Computed values

| formula | symmetry | case | theory | remark | result | experiment |
|---|---|---|---|---|---|---|
| I4InNa2Tl | P2/m | - | HSE06 | - | calculated energy gap 3.0 eV | - |
| Ni2O4Pd | Cmmm | - | HSE12s | not the ground state | highest Gamma-point phonon wavenumber of the calculated cell 656.4 cm⁻¹; max. atomic spin moment ms 1.823 Bohr magnetons | - |
| Mo5Ta2Ti | I4/mmm | - | r²SCAN | - | phonon-limited basal-plane resistivity at 300 K 6.581 μΩ cm; phonon-induced electrical resistivity in the c direction at 300 K 6.437 μΩ cm; EPC constant λ 0.329; 300 K electron mean free path 11.44 nm | - |
| Br2CsFHRb3 | Pm | - | r²SCAN | - | mean interatomic distance between rubidium and its 6 nearest neighbouring atoms 3.222 angstrom; mean interatomic distance between cesium and its 6 nearest neighbouring atoms 3.314 angstrom | - |
| MgO5Zn4 | C2/m | - | MACE-MPA-0 (machine-learned potential) | - | polycrystalline shear modulus in the Voigt-Reuss-Hill approximation 71.22 GPa; E_VRH 188.0 GPa; Hill-averaged Poisson ratio 0.320; polycrystalline longitudinal sound velocity 6.681 km s⁻¹; transverse sound velocity vt of the polycrystalline aggregate 3.438 km s⁻¹; θD from the mean sound velocity 530.6 K | - |
| hexagonal-diamond Ge | P63/mmc | - | SevenNet-0 (machine-learned potential) | - | mean atomic volume 24 Å^3/atom | Ge (Fd-3m): volume 22.64 Å³/atom (298 K, diffraction) |
| calcium fluorotitanate | Fm-3m | - | SevenNet-0+D3(BJ) (machine-learned potential) | - | heat of formation -3.6 eV/atom | - |
| Nb4S3Se5 | P3m1 | under uniaxial strain of +1.2% in the [1-100] direction | r2SCAN+D3(BJ) | - | density of electronic states g(E) within roughly 0.4 eV on either side of the Fermi level 0.706 states/eV per atom; strain energy 1.380 meV/atom; uniaxial normal stress (compression negative) 1.667 GPa | - |
| WAlC2 | P3m1 | - | optB88-vdW | - | mean atomic volume 13 Å^3/atom | - |
| Sc2InN3 | Immm | +2% uniaxial strain along [100] | r²SCAN | - | longest Sc–neighbour distance in the first coordination sphere 2.308 angstrom; average strain perpendicular to the loading direction -0.402 % | - |
| AgCuPbSiTe4 | I-4 | - | r²SCAN | - | mass density 6.017 g/cm3; mean nearest-neighbour distance 2.657 angstrom; a-axis lattice constant 6.704 angstrom; unit-cell parameter c 11.26 angstrom; mean distance d_avg of the 4 nearest atoms from the Pb site 3.165 angstrom | - |
| CGe2NZr4 | P-3m1 | - | PBEsol | - | bulk elastic modulus 163 GPa | - |
| CuPt2W | Pmmm | - | HSE06 | - | transverse sound velocity vt of the polycrystalline aggregate 2.493 km s⁻¹; θD from the mean sound velocity 341.4 K | - |
| Mg2Te5Zn3 | I-4m2 | under uniaxial strain of +1.5% in the [110] direction | r2SCAN+D4 | - | strain energy 0.710 meV/atom; uniaxial normal stress (compression negative) 0.511 GPa | - |
| Cd2Ga2S5 | P-3m1 | - | LDA | - | polycrystalline shear modulus in the Voigt-Reuss-Hill approximation 23.27 GPa; E_VRH 61.12 GPa; C11 103.8 GPa; C12 50.30 GPa; C13 30.21 GPa | - |
| Au2MgScSi2 | P-6m2 | - | HSE06 | - | calculated energy gap 0.0 eV | - |